[MACE-MPA-0 (machine-learned potential)] TiNiGe (Pnma), (010) surface, 7.4 Å film: E_surf = 2.05 J m-2
[PW91] NiRuSi4 (P4/mmm, no. 123): calculated VBM–CBM gap = 0.00 eV
[PBEsol] θ-Al2O3(001), 16.4 Å slab: calculated Eg (direct) = 2.844 eV; vs lab value: bulk Al2O3 (α, R-3c): band gap = 8.8 eV (direct)
[PBEsol] WGeSi(110) (I4mm, no. 107), 11.5 Å slab (remark: doubtful): density of states within about 0.2 eV of the Fermi energy = 0.589 states/eV per atom
[MS2] ordered Ge1.5Si1.5N4 (Pm, no. 6): calculated largest energy gap near the Fermi level = 3.497 eV, calculated E_LUMO − E_HOMO = 3.497 eV
[LDA] cubic Laves phase V2Zr (remark: doubtful): density of states within about 0.4 eV of the Fermi energy = 1.795 states/eV per atom
[MEAM (force field)] CoFe2(110) (Cmme, no. 67), 3.5 Å slab: E_surf = 2.36 J m-2
[PBE+D3(BJ)] Te-I, substitutional Bi atom (Bi(Te)), 1 out of 27: lattice parameter along the a axis = 4.393 Å, c lattice constant = 5.771 Å, ⟨dNN⟩ (dopant site, 2-fold coordination) = 2.987 Å, lattice volume change on a per-atom basis = -0.337 %
[PBEsol] CSi3(11-20) (P3m1, no. 156), 8.4 Å slab: E_surf = 0.73 J m-2
[PET-OMat-S (machine-learned potential)] alpha-Li3N: V/N = 11.1 Å3/atom; vs lab value: volume = 11.36 Å³/atom (diffraction)
[PBE] Fe2RuPb (Fm-3m), (110) surface, 8.7 Å film (remark: doubtful: it includes the strain energy of another functional's geometry): E_surf = 0.50 J m-2
[r2SCAN+rVV10] AlSc5N6 (P2/m, no. 10), Se dopant on a N site (Se(N)) (site 3 of 4), 1 out of 12 (remark: doubtful: it includes the strain energy of another functional's geometry): ΔE_sub = 3.77 eV
[PBEsol] AlGa2Y2N5 (Cm, no. 8): formation energy from the elements = -0.97 eV per atom
[PW91] TaLi2SbO6 (R3, no. 146), neutral Sb vacancy defect (v(Sb)), relative to the pure elements, supercell of 40 atoms (remark: doubtful: it includes the strain energy of another functional's geometry): ΔEf = 11.18 eV
[PBE+D3(BJ)] PtZrSe3Te (Cm, no. 8): calculated VBM–CBM gap = 0.00 eV
[RPBE] ordered Sn0.5Ge0.5 (Imm2, no. 44), In dopant on a Sn site (In(Sn)) (site 1 of 5), 10% In substitution (remark: doubtful): density of states within about 0.4 eV of the Fermi energy = 0.153 states/eV per atom